LaGe₃ (Pm3̄m)
functional: r2SCAN meta-GGA
ν (Hill average): 0.261
polycrystalline P-wave velocity: 4.334 km s⁻¹
isotropic aggregate V_S: 2.465 km s⁻¹
θ_D from the mean sound velocity: 291.7 K

ordered Ba₀.₅Sr₀.₅HfO₃ (Fm3̄m)
functional: GGA-PBEsol
ν (Hill average): 0.245
polycrystalline P-wave velocity: 6.319 km s⁻¹
isotropic aggregate V_S: 3.673 km s⁻¹
θ_D from the mean sound velocity: 502.8 K

HfOS (P213)
functional: GGA-PBEsol
ν (Hill average): 0.317
polycrystalline P-wave velocity: 5.321 km s⁻¹
isotropic aggregate V_S: 2.752 km s⁻¹
θ_D from the mean sound velocity: 373.2 K

B4N3P (P-43m)
functional: optB88-vdW
ν (Hill average): 0.141
H_V (empirical estimate): 39.53 GPa
polycrystalline P-wave velocity: 13.87 km s⁻¹
isotropic aggregate V_S: 8.962 km s⁻¹
θ_D from the mean sound velocity: 1502 K

rock-salt silver chloride
functional: LAK
ν (Hill average): 0.413
polycrystalline P-wave velocity: 3.327 km s⁻¹
isotropic aggregate V_S: 1.279 km s⁻¹
θ_D from the mean sound velocity: 152.0 K
expt.: Poisson's ratio = 0.41 (cerargyrite), longitudinal speed of sound = 3.132 km/s (rock salt, 293 K, Hill average of single-crystal constants, ultrasonic pulse), transverse speed of sound = 1.194 km/s (rock salt, 295 K, Hill average of single-crystal elastic constants, ultrasonic pulse), Debye temperature = 183 K (298 K, calorimetric, room temperature fit)

cubic GeTe (Fm-3m)
functional: GGA-PBEsol
ν (Hill average): 0.177
polycrystalline P-wave velocity: 4.311 km s⁻¹
isotropic aggregate V_S: 2.701 km s⁻¹
θ_D from the mean sound velocity: 300.4 K
expt.: GeTe (R3m): longitudinal speed of sound = 3437 m/s, transverse speed of sound = 1.8 km/s (polycrystal, resonant ultrasound spectroscopy), Debye temperature = 166 K (calorimetric, low-temperature limit); GeTe (rhombohedral, R3m): Poisson's ratio = 0.25 (ceramic, 300 K, derived from ultrasonic sound velocities)

FePb₂H₆ (Fm3̄m)
functional: GGA-PBE
ν (Hill average): 0.417

rock-salt rubidium chloride (Fm3̄m)
functional: r2SCAN+rVV10
ν (Hill average): 0.304
polycrystalline P-wave velocity: 3.287 km s⁻¹
isotropic aggregate V_S: 1.746 km s⁻¹
θ_D from the mean sound velocity: 177.3 K
expt.: Poisson's ratio = 0.297 (isotropic average of measured elastic constants), longitudinal speed of sound = 3.077 km/s (isotropic speed), transverse speed of sound = 1.662 km/s (rock salt, 300 K, Hill average from single-crystal stiffnesses, ultrasonic pulse), Debye temperature = 162 K (from elastic constants)

IrSb3 (Im-3)
functional: r2SCAN meta-GGA
ν (Hill average): 0.237
polycrystalline P-wave velocity: 4.683 km s⁻¹
isotropic aggregate V_S: 2.747 km s⁻¹
θ_D from the mean sound velocity: 308.6 K
expt.: longitudinal speed of sound = 4675 m/s (skutterudite, 298 K, ultrasonic), transverse speed of sound = 2.717 km/s (skutterudite, 298 K, ultrasonic), Debye temperature = 303 K (skutterudite)

β-AgLi (Pm3̄m)
functional: r2SCAN meta-GGA
ν (Hill average): 0.374

NbTi₃N₄ (Pm3̄m)
functional: GGA-PBE
ν (Hill average): 0.228
polycrystalline P-wave velocity: 9.382 km s⁻¹
isotropic aggregate V_S: 5.567 km s⁻¹
θ_D from the mean sound velocity: 853.8 K

LiH (lithium hydride) (Fm3̄m)
functional: r2SCAN meta-GGA
ν (Hill average): 0.069
polycrystalline P-wave velocity: 11.09 km s⁻¹
isotropic aggregate V_S: 7.545 km s⁻¹
θ_D from the mean sound velocity: 1228 K
expt.: Poisson's ratio = 0.089 (powder, ultrasonic pulse-echo), longitudinal speed of sound = 10.05 km/s (polycrystal, 298 K, 7Li isotope, ultrasound), transverse speed of sound = 6.75 km/s (polycrystal, 298 K, 7Li isotope, ultrasound), Debye temperature = 1190 K (calorimetric, 7LiH, low-temperature value)

rock-salt barium telluride
functional: DFT-LDA
ν (Hill average): 0.271
polycrystalline P-wave velocity: 3.357 km s⁻¹
isotropic aggregate V_S: 1.882 km s⁻¹
θ_D from the mean sound velocity: 181.4 K

ordered Ga₀.₂₅Sc₀.₇₅N (P4̄3m)
functional: GGA-PBEsol
ν (Hill average): 0.365
polycrystalline P-wave velocity: 7.317 km s⁻¹
isotropic aggregate V_S: 3.377 km s⁻¹
θ_D from the mean sound velocity: 475.4 K

GeS (germanium monosulfide) (Fm3̄m), in the unit cell of GeSe
functional: rev-vdW-DF2
ν (Hill average): 0.136
polycrystalline P-wave velocity: 4.813 km s⁻¹
isotropic aggregate V_S: 3.123 km s⁻¹
θ_D from the mean sound velocity: 358.0 K

ordered RbTa₀.₅Nb₀.₅O₃ (Fm3̄m)
functional: GGA-PBE
ν (Hill average): 0.224
polycrystalline P-wave velocity: 7.117 km s⁻¹
isotropic aggregate V_S: 4.245 km s⁻¹
θ_D from the mean sound velocity: 587.9 K

Sc3AlN (Pm-3m), on the lattice of Sc3InN
functional: GGA-PBE
ν (Hill average): 0.174
polycrystalline P-wave velocity: 7.799 km s⁻¹
isotropic aggregate V_S: 4.899 km s⁻¹
θ_D from the mean sound velocity: 613.7 K

ordered Zn₀.₂₅Cd₀.₇₅Se (P4̄3m)
functional: r2SCAN meta-GGA
ν (Hill average): 0.350
polycrystalline P-wave velocity: 3.800 km s⁻¹
isotropic aggregate V_S: 1.824 km s⁻¹
θ_D from the mean sound velocity: 203.2 K

L12 Ni₃Ge
functional: PW91
ν (Hill average): 0.308
polycrystalline P-wave velocity: 5.761 km s⁻¹
isotropic aggregate V_S: 3.032 km s⁻¹
θ_D from the mean sound velocity: 447.4 K

Ga₃Te₄ (Fd3̄m)
functional: GGA-PBEsol
ν (Hill average): 0.399

cubic double perovskite BiYBa₂O₆
functional: GGA-PBEsol
ν (Hill average): 0.260
polycrystalline P-wave velocity: 5.627 km s⁻¹
isotropic aggregate V_S: 3.205 km s⁻¹
θ_D from the mean sound velocity: 423.4 K

zinc-blende ZnO
functional: DFT-LDA
ν (Hill average): 0.386
polycrystalline P-wave velocity: 6.035 km s⁻¹
isotropic aggregate V_S: 2.602 km s⁻¹
θ_D from the mean sound velocity: 389.5 K
expt.: ZnO (P63mc): transverse speed of sound = 2.84 km/s (Voigt-Reuss-Hill average of measured elastic constants), Debye temperature = 416 K; ZnO (hexagonal, P63mc): Poisson's ratio = 0.358 (293 K, polycrystal average from single-crystal data); ZnO (hexagonal, point group 6mm, P63mc): longitudinal speed of sound = 6400 m/s (single crystal, extensional mode)

L12 SnMg₃
functional: GGA-PBE
ν (Hill average): 0.264
polycrystalline P-wave velocity: 4.772 km s⁻¹
isotropic aggregate V_S: 2.702 km s⁻¹
θ_D from the mean sound velocity: 315.4 K

cubic strontium stannate (Pm3̄m)
functional: DFT-LDA
ν (Hill average): 0.256
polycrystalline P-wave velocity: 6.864 km s⁻¹
isotropic aggregate V_S: 3.933 km s⁻¹
θ_D from the mean sound velocity: 554.7 K

ZnCNi3 (Pm-3m)
functional: GGA-PBE
ν (Hill average): 0.364
polycrystalline P-wave velocity: 6.015 km s⁻¹
isotropic aggregate V_S: 2.784 km s⁻¹
θ_D from the mean sound velocity: 423.6 K

cubic gallium antimonide
functional: r2SCAN meta-GGA
ν (Hill average): 0.247
H_V (empirical estimate): 4.811 GPa
polycrystalline P-wave velocity: 4.149 km s⁻¹
isotropic aggregate V_S: 2.405 km s⁻¹
θ_D from the mean sound velocity: 259.1 K
expt.: Poisson's ratio = 0.3 (sphalerite), Knoop hardness = 450 kgf/mm² (25 g load, orientation-dependent), longitudinal speed of sound = 4.26 km/s (298 K), transverse speed of sound = 2.52 km/s, Debye temperature = 266 K

ZrSiO₄ (zirconium silicate) (F4̄3m)
functional: GGA-PBE
ν (Hill average): 0.409
polycrystalline P-wave velocity: 7.758 km s⁻¹
isotropic aggregate V_S: 3.043 km s⁻¹
θ_D from the mean sound velocity: 356.8 K
expt.: ZrSiO4 (phase not stated): Poisson's ratio = 0.25 (298 K); ZrSiO4 (zircon, I41/amd): transverse speed of sound = 4.828 km/s (single crystal, 298 K, Hill average from single-crystal elastic constants, ultrasonic pulse), Debye temperature = 725 K (from elastic constants); ZrSiO4 (zircon, metamict): longitudinal speed of sound = 8.308 km/s (single crystal, 298 K, metamict (radiation-damaged), Hill average from single-crystal elastic constants, ultrasonic pulse)

rock-salt CaTe (Fm-3m)
functional: DFT-LDA
ν (Hill average): 0.245
polycrystalline P-wave velocity: 4.178 km s⁻¹
isotropic aggregate V_S: 2.428 km s⁻¹
θ_D from the mean sound velocity: 257.8 K

Mg4HfSiO8 (F-43m)
functional: GGA-PBEsol
ν (Hill average): 0.303
polycrystalline P-wave velocity: 7.170 km s⁻¹
isotropic aggregate V_S: 3.813 km s⁻¹
θ_D from the mean sound velocity: 579.2 K

LiPt7 (Fm-3m)
functional: GGA-PBEsol
ν (Hill average): 0.335
polycrystalline P-wave velocity: 4.418 km s⁻¹
isotropic aggregate V_S: 2.199 km s⁻¹
θ_D from the mean sound velocity: 301.1 K

galena (lead sulfide)
functional: RPBE
ν (Hill average): 0.251
polycrystalline P-wave velocity: 3.467 km s⁻¹
isotropic aggregate V_S: 2.000 km s⁻¹
θ_D from the mean sound velocity: 217.1 K
expt.: Poisson's ratio = 0.27 (295 K, Voigt-Reuss-Hill average of measured elastic constants), longitudinal speed of sound = 3450 m/s (300 K, ultrasonic pulse-echo), transverse speed of sound = 1910 m/s (NaCl type), Debye temperature = 228 K

AlPO₄ (aluminum phosphate) (I4̄)
functional: GGA-PBEsol
remark: doubtful
ν (Hill average): 0.088
expt.: AlPO4 (α-quartz type, P3121): Poisson's ratio = 0.09 (298 K, Hill average from single-crystal constants, ultrasonic pulse)